VPtS2Se2 (Pm, monoclinic) | PBE+D3(BJ) | theoretical density: 6.926 g/cm³ | average nearest-neighbor distance ⟨d_NN⟩: 2.378 Å | cell parameter a: 5.526 Å | unit cell dimension b: 3.500 Å | lattice parameter c: 5.804 Å | lattice parameter β (conventional cell): 90.82 degrees
K4Ga4SSe7 (P3m1), at 2 GPa | rev-vdW-DF2 | volume: 28 Å^3/atom
Si7C (P3m1, trigonal) | r²SCAN | volume: 18 Å^3/atom
KLaTiO4 (P4/nmm, tetragonal), -2% biaxial strain in the (001) plane | PBEsol | out-of-plane strain normal to (001): 2.486 %
Zr2Ta5C7 (C2/m, monoclinic) | r²SCAN (remark: doubtful: it includes the strain energy of another functional's geometry) | formation energy from the elements: -0.9 eV/atom
Pb3ZrTi2O9 (P4mm, tetragonal), +1.2% biaxial strain in the (100) plane | PBE | conduction-band effective mass: 1.01 m_0
ordered BaZr0.5Ti0.5O3 (P4/mmm, tetragonal), +2% biaxial strain in the (001) plane | PW91 (remark: doubtful) | m_h* (harmonic average over directions): 1.308 m_0
CaCd2P2 (P-3m1, trigonal), +0.8% uniaxial strain along [11-20] | HSE06@PBE | calculated energy gap: 1.7 eV; vs lab value: unstrained CaCd2P2 (P-3m1): band gap 1.58 eV (powder, photoluminescence)
TiMoSSe3 (P3m1, trigonal), -1% biaxial strain in the (0001) plane | GFN1-xTB (tight binding) (remark: doubtful: it relaxed to a cell whose proportions differ from the given one's by over 8%) | density of states within about 0.4 eV of the Fermi energy: 0.460 states/eV per atom | elastic strain energy: 1.352 meV per atom | mean biaxial stress (tension positive): -1.472 GPa
CaBaHfZrO6 (Pm), +1% uniaxial strain along [100] | r²SCAN | first-shell O bond distance (max.): 2.248 Å | average transverse strain: -0.218 %
ordered Ga0.5Al0.5As0.5P0.5 (I2_12_12_1, orthorhombic) | r²SCAN | theoretical density: 3.904 g/cm³ | average nearest-neighbor distance ⟨d_NN⟩: 2.390 Å | cell parameter a: 5.568 Å | unit cell dimension b: 5.569 Å | lattice parameter c: 11.12 Å | mean distance between the phosphorus site and the 4 closest atoms: 2.372 Å
Lu2ScAlO6 (R-3, rhombohedral), R-3 order with 36% unlike pairs | PBEsol | theoretical density: 7.338 g/cm³ | average nearest-neighbor distance ⟨d_NN⟩: 1.994 Å | cell parameter a: 5.483 Å | lattice parameter c: 27.01 Å
In4PBi3 (Amm2, orthorhombic), +1% uniaxial strain along [010] | MACE-MPA-0 (machine-learned potential) | elastic strain energy: 0.220 meV per atom | uniaxial stress (+ tensile, − compressive): 0.251 GPa
Cs2SrV4O12 (P4/mmm, tetragonal), at 3 GPa | MACE-MPA-0 (machine-learned potential) | volume: 19 Å^3/atom; vs lab value: Cs2SrV4O12 (P4/mmm) at ambient pressure: volume 18.41 Å³/atom (diffraction)
Ag2CuSn (P-6m2, hexagonal), at 4 GPa | r²SCAN | volume: 17 Å^3/atom
Li2TeO3 (Cc) | WC (remark: doubtful: it includes the strain energy of another functional's geometry) | formation energy from the elements: -1.6 eV/atom
Mg4TiSnO8 (P2/m, monoclinic) | PBEsol | calculated energy gap: 2.8 eV
W4BSe (I-4m2, tetragonal), on the lattice of W4BS | PBE | density of states within about 0.2 eV of the Fermi energy: 0.775 states/eV per atom
AlB3N2Sb2 (Pmm2, orthorhombic) | r²SCAN+rVV10 | density of states within about 0.2 eV of the Fermi energy: 0.283 states/eV per atom
ordered W0.25Mo0.75S2 (P-6m2, hexagonal), -2.4% biaxial strain in the (0001) plane, other dimensions held | GFN1-xTB (tight binding) (remark: doubtful: it relaxed to a cell whose proportions differ from the given one's by over 8%) | elastic strain energy: 13.40 meV per atom | mean biaxial stress (tension positive): -5.367 GPa
GaAl3O6 (R-3), -1% biaxial strain in the (0001) plane | HSE06@PBE | calculated E_g (direct): 6.718 eV; vs lab value: GaAl3O6 (alloy, R-3c): band gap 7.88 eV (film, XPS energy-loss onset)
Nb3AsP2 (Cm, monoclinic), +0.75% biaxial strain in the (001) plane | PBE | first-shell P bond distance (max.): 2.582 Å | out-of-plane strain normal to (001): -0.606 %
Na4PtPdC4 (P-3m1, trigonal) | PET-OMat-S (machine-learned potential) | C44: 8.83 GPa
palladium (Pd) | LDA | density of states within about 0.2 eV of the Fermi energy: 2.054 states/eV per atom | ⟨v_F⟩: 3.087 10⁵ m/s | arithmetic mean of the Voigt and Reuss shear moduli: 57.79 GPa | Young's modulus E in the Hill approximation: 159.8 GPa | C11: 272.7 GPa | C12: 204.4 GPa; vs lab value: shear modulus 43 GPa (polycrystal, coarse-grained, fully dense), Young's modulus 124 GPa (fcc), C11 227.1 GPa (single crystal, 300 K), C12 176.1 GPa (fcc)
HgTe (P3221), +1% biaxial strain in the (0001) plane | LDA (remark: doubtful: it relaxed to a cell whose proportions differ from the given one's by over 8%) | elastic strain energy: 1.166 meV per atom | mean biaxial stress (tension positive): 0.677 GPa
Sn2GeSi (C2/m), +3% biaxial strain in the (100) plane | PBE | elastic strain energy: 17.31 meV per atom | mean biaxial stress (tension positive): 3.058 GPa
2H-tungsten diselenide, -1.6% biaxial strain in the (0001) plane | GFN1-xTB (tight binding) | volume: 18 Å^3/atom; vs lab value: unstrained WSe2 (P63/mmc): volume 20.15 Å³/atom (diffraction)
CuAu-ordered Ga2AsSb (P-4m2), on the lattice of Al2AsSb | PET-OMAD-S+D3(BJ) (machine-learned potential) | arithmetic mean of the Voigt and Reuss shear moduli: 33.61 GPa | Young's modulus E in the Hill approximation: 83.67 GPa | C11: 103.6 GPa | C12: 18.82 GPa | C13: 40.42 GPa | C33: 85.01 GPa
ordered Si0.5Ge0.5 (Cm, monoclinic) | PBEsol | compression modulus: 81 GPa
AgPt2AsO4 (Immm, orthorhombic) | MACE-MPA-0 (machine-learned potential) (remark: doubtful: it relaxed to a cell whose proportions differ from the given one's by over 8%) | volume: 13 Å^3/atom
ordered Mg0.5Cd0.5S (P3m1, trigonal), +1.5% uniaxial strain along [11-20] | PBE | calculated energy gap: 1.9 eV
ZrWSi4 (P2, monoclinic) | PBEsol | volume: 15 Å^3/atom